Calculated properties

Within r2SCAN+rVV10, InSCl in P3m1 is found to have a shear modulus of 8 GPa and a Young's modulus of 21 GPa.

Within DFT (r2SCAN), Fe2GeS4 in I-4 is found to have a magnetic moment of 0.00 μB/atom.

orthorhombic disilicon dinitride oxide in Aea2, no. 41 was studied in DFT (r2SCAN), where its magnetic moment equals 0.00 μB/atom.

hexagonal boron monophosphide in P6<sub>3</sub>mc, no. 186 (temperature: 300) was studied in DFT (r2SCAN), where its lattice thermal conductivity in its best direction at 300 K by the Boltzmann equation in r2SCAN equals 389.95 W/(m K), its mean lattice thermal conductivity with one isotope of each element at 300 K by the Boltzmann equation in r2SCAN equals 372.26 W/(m K), its share of the heat-carrying phonons' scattering that is by four-phonon collisions at 300 K by the Boltzmann equation in r2SCAN equals 1.7 %, its free path beyond which half of the heat is carried at 300 K by the Boltzmann equation in r2SCAN equals 667.8 nm, its lattice thermal conductivity along a at 300 K by the Boltzmann equation in r2SCAN equals 389.95 W/(m K) and its lattice thermal conductivity along b at 300 K by the Boltzmann equation in r2SCAN equals 389.95 W/(m K). Measurements on BP (F-43m) find a thermal conductivity of 350 W/(m K) (300 K).

orthorhombic Zn<sub>2</sub>InPS<sub>2</sub> in Pca2<sub>1</sub>, no. 29 was studied in r2SCAN+rVV10, where its volume equals 21.3 Å³/atom.

cubic Mn<sub>4</sub>AsTe<sub>3</sub> in P-43m, no. 215 was studied in DFT (r2SCAN), where its largest atomic moment equals 4.18 μB, its magnetisation equals 0.00 T, its size of the spin polarisation at Fermi level equals 0.00 % and its lead of parallel spins over the best other order equals -30 meV per magnetic atom.

Within r2SCANh, BeSiP2 in I-42d is found to have a magnetic moment of 0.00 μB/atom.

Within r2SCANh, anti-K2NiF4-type Sr<sub>4</sub>Sb<sub>2</sub>O is found to have a volume of 30.6 Å³/atom.

RuO2F2 in Cmce was studied in HSE06+D3, where its formation energy equals -0.92 eV/atom.

Within DFT (r2SCAN), orthorhombic NiZn<sub>2</sub> in Immm, no. 71 is found to have a bulk modulus of 143 GPa.

monoclinic CuMg<sub>5</sub>O<sub>6</sub> in C2/m, no. 12 was studied in r2SCAN+U, where its shear modulus equals 113 GPa and its Young's modulus equals 276 GPa.

alpha-PbO2-type SnO2 in Pbcn was studied in r2SCAN with independent particles and G0W0's gap, at long wavelengths, where its long-wave birefringence by independent particles equals 0.035 and its long-wave refractive index by independent particles equals 1.93. In the lab, SnO2 (cassiterite, P42/mnm) shows a size of the birefringence of 0.1 (single crystal, at 589 nm) and a refractive index of 2.029 (single crystal, at 589 nm, mean of principal indices).

The (40-1) surface of monoclinic Y<sub>2</sub>BC in C2/m, no. 12 was studied in r2SCAN+rVV10, where its work function equals 3.26 eV.

hexagonal SiNF in P6<sub>3</sub>mc, no. 186 was studied in r2SCAN+rVV10, where its calculated band gap equals 5.49 eV.

orthorhombic Ga<sub>5</sub>AsN<sub>6</sub> in Cmc2<sub>1</sub>, no. 36 was studied in r2SCAN+rVV10, where its volume equals 12.2 Å³/atom.

trigonal ordered K<sub>0.125</sub>Na<sub>0.375</sub>Li<sub>0.5</sub>O in P-3m1, no. 164 was studied in DFT (r2SCAN), where its density equals 2.57 g/cm³ and its cohesive energy equals 3.44 eV/atom.

Sr2C3 in I-43d was studied in DFT (r2SCAN), where its width of the hyperbolic range of photon energy equals 0.00 eV, its chroma C* equals 79, its lightness L* equals 61, its redness a* equals 50, its yellowness b* equals 61 and its share of sunlight that a flat surface absorbs equals 59 %.

orthorhombic ordered Zr<sub>0.25</sub>Ti<sub>0.75</sub> in Pmmn, no. 59 was studied in DFT (r2SCAN), where its volume equals 18.9 Å³/atom.

Within DFT (r2SCAN), orthorhombic CaZnO<sub>2</sub> in Cmc2<sub>1</sub>, no. 36 is found to have a volume of 12.2 Å³/atom.

Within DFT (r2SCAN), monoclinic Zr<sub>2</sub>CuSb<sub>3</sub> in P2<sub>1</sub>/m, no. 11 is found to have a calculated band gap of 0.00 eV.

Within DFT (r2SCAN), tetragonal CaErSe<sub>2</sub> in P4/mmm, no. 123 is found to have a shear modulus of 44.8 GPa and a Young's modulus of 111 GPa.

rhombohedral AgBiTi<sub>2</sub>O<sub>6</sub> in R3, no. 146 was studied in DFT (r2SCAN), where its formation energy equals -2.31 eV/atom.

Within DFT (r2SCAN), Hf3Al3C in Fd-3m is found to have a bulk modulus of 144 GPa.

orthorhombic ordered Cd<sub>0.4</sub>Zn<sub>0.6</sub>In<sub>0.4</sub>Ga<sub>0.6</sub>AsS in Pmm2, no. 25 was studied in DFT (r2SCAN), where its formation energy equals -0.64 eV/atom.

Within DFT (r2SCAN), orthorhombic LiMgMn<sub>2</sub>GeAs in Pmm2, no. 25 is found to have a volume of 18.9 Å³/atom.

hexagonal Na<sub>2</sub>MgSi in P6<sub>3</sub>/mmc, no. 194 (temperature: 600, bands: hse06, carriers: holes, doping: 19) was studied in AMSET without the carriers' screening of phonons (r2SCAN's bands fitted to HSE06's, with spin-orbit coupling), where its Seebeck coefficient with 10¹⁹ holes per cm³ at 600 K by AMSET equals 343 μV/K, its peak power factor with holes at 600 K by AMSET equals 46.0 μW/(cm K²), its peak power factor with holes at 600 K by AMSET along the best axis equals 68.3 μW/(cm K²), its ratio of the best axis's peak power factor with holes at 600 K by AMSET to the worst axis's at that doping equals 46.0 and its peak figure of merit with holes at 600 K for an assumed lattice equals 1.45.

The (012) surface of orthorhombic hydrogen bromide in Pnma, no. 62 was studied in r2SCAN+D4, where its surface energy equals 0.09 J/m2.

Within DFT (r2SCAN), Fe7Al6 in P-1 is found to have a volume of 12.2 Å³/atom.

Within r2SCAN+U, tetragonal Ca<sub>3</sub>Cu<sub>5</sub>O<sub>8</sub> in P4/mmm, no. 123 is found to have a formation energy of -1.72 eV/atom.

The (112) surface of tetragonal Cu<sub>2</sub>BeGeS<sub>4</sub> in I-42m, no. 121 was studied in DFT (r2SCAN) (remark: may be polar), where its surface energy equals 0.55 J/m2.

Within DFT (r2SCAN), trigonal Sc<sub>9</sub>Re<sub>12</sub>Ir<sub>8</sub>N<sub>6</sub> in P312, no. 149 is found to have a magnetic moment of 0.00 μB/atom.

triclinic Ni<sub>3</sub>MnO<sub>7</sub> in P-1, no. 2 was studied in DFT (r2SCAN), where its volume equals 9.0 Å³/atom.